Computed values

crystal & symmetry & system & theory & result & lab value \\
\hline
Ba2Zn4Al2SiGe & Amm2, No. 38 & uniaxial strain ∥ [001]: -0.75% & PET-MAD-S 1.6 (machine-learned potential) & volume 22 Å³/atom & - \\
LaNi4Zn & Cmmm & - & MACE-MPA-0 (machine-learned potential) & volume 15 Å³/atom & - \\
ScZn2Si & P4/mmm, No. 123 & - & PBEsol & formation energy -0.4 eV/atom & - \\
Ta6C3N & R3, No. 146 & - & MACE-MPA-0 (machine-learned potential) & formation energy -0.7 eV/atom & - \\
Ni3Sn & P63/mmc & +1.6% biaxial strain in the (10-10) plane & WC & calculated band gap 0.0 eV & unstrained Ni3Sn (P63/mmc): band gap = 0 eV (metallic, no gap) \\
Cu2Ga2Se2TeS & C2, No. 5 & - & PBEsol & volume 22 Å³/atom & - \\
EuIn2O4I & P4/mmm, No. 123 & - & HSE06 & formation energy -1.7 eV/atom & - \\
InAl3N3P & Pm, No. 6 & (001) in-plane biaxial strain of -2.25%, no out-of-plane cell relaxation & PBEsol & energy relative to the unstrained cell 15.98 meV/atom; mean in-plane stress, positive in tension -8.470 GPa & - \\
Sc2Ti2BiSb & I4mm & - & TM & density of states within about 0.2 eV of the Fermi level 1.097 states/eV per atom & - \\
La4Te3SeCl4 & Fmm2 & - & SevenNet-0+D3(BJ) (machine-learned potential) & volume 33 Å³/atom & - \\
In2Ga3Al2P7 & R3m, No. 160 & at the lattice parameters of In2Ga3Al2As7 & HSE06 & calculated band gap 1.3 eV & - \\
NbNiSn & P6_3/mmc, No. 194 & - & PET-OMat-S (machine-learned potential) & elastic constant C44 70.88 GPa; Poisson's ratio (Hill average) 0.326; longitudinal speed of sound in a polycrystal 5.051 km/s; transverse speed of sound in a polycrystal 2.565 km/s; elastic Debye temperature 335.7 K & - \\